{"compound": "LiBe2SnGe", "space_group": "No. 129", "method": "PET-OMAD-S (machine-learned potential)", "volume [Å³/atom]": 16}
{"compound": "NbTaCSi", "space_group": "No. 160", "system": "2.5 GPa", "method": "DFT (r2SCAN)", "volume [Å³/atom]": 14}
{"compound": "ZnSnO2", "space_group": "No. 99", "method": "optB88-vdW", "volume [Å³/atom]": 17}
{"compound": "tetragonal CsAuCl3 perovskite", "space_group": "I4/mmm", "system": "+0.8% uniaxial strain along [001]", "method": "DFT-PBE", "volume [Å³/atom]": 33, "measured": "unstrained CsAuCl3 (I4/mmm): volume 30.49 Å³/atom (diffraction)"}